Bi2ZnB2O7 (Pba2): theory against experiment

Volume: expt.: 12.13 Å³/atom (293 K, diffraction) | calculated: DFT (PBE) 12.59 Å³/atom; revPBE+D3 12.26 Å³/atom; vdW-DF3-opt2 12.2 Å³/atom; DFT (PBEsol) 12.05 Å³/atom; DFT-LDA 11.65 Å³/atom; BLYP 13.06 Å³/atom; HSE06+D3 11.9 Å³/atom; MS2 12.06 Å³/atom; PBE0 12.23 Å³/atom; r2SCAN+D3 12.04 Å³/atom; HSE06 hybrid DFT 12.24 Å³/atom; r2SCAN meta-GGA 12.18 Å³/atom; B3LYP 12.63 Å³/atom; vdW-DF-cx 12.11 Å³/atom
Static dielectric constant: expt.: 36.8 (orthorhombic, single crystal, 298 K, component eps11, constant stress); 18.3 (orthorhombic, single crystal, 298 K, component eps33, constant stress); 18.5 (orthorhombic, single crystal, 298 K, component eps22, constant stress) | calculated: HSEsol 19.2; DFT (PBE) 22.4; PBE0 20.7; HSE06 hybrid DFT 20.8; BLYP 23.9; DFT-LDA 19.1; r2SCANh 19.5; revPBE 25.1; RPBE 26.6; r2SCAN+D3 19.2; r2SCAN meta-GGA 19.8; r2SCAN+rVV10 19; DFT (PBEsol) 20.4; revPBE+D3 20.5
Density: expt.: 7.036 g/cm³ (orthorhombic, single crystal) | calculated: HSE06 hybrid DFT 6.97 g/cm³; r2SCAN meta-GGA 7.01 g/cm³